Computed values

compound  space group  case  theory  result  experimental value
stishovite (SiO₂)  -  -3% uniaxial deformation along [100]  DFT (PBEsol)  frequency of the lowest Γ-point optical mode (negative values denote imaginary frequencies) 226.7 1/cm; directionally averaged lattice thermal conductivity κ_L at 300 K 91.21 W m⁻¹ K⁻¹; κ_L perpendicular to c at 300 K 74.62 W m⁻¹ K⁻¹; κ_L along the c axis at 300 K 124.4 W m⁻¹ K⁻¹; average lattice thermal conductivity of the isotopically pure crystal at 300 K 93.44 W m⁻¹ K⁻¹  unstrained SiO2 (P42/mnm): thermal conductivity = 80 W/(m K) (single crystal, 295 K, time-domain thermoreflectance)
SrZn3O4  Pm-3m  -  MACE-MPA-0 (machine-learned potential)  frequency of the lowest Γ-point optical mode (negative values denote imaginary frequencies) -173.0 1/cm  -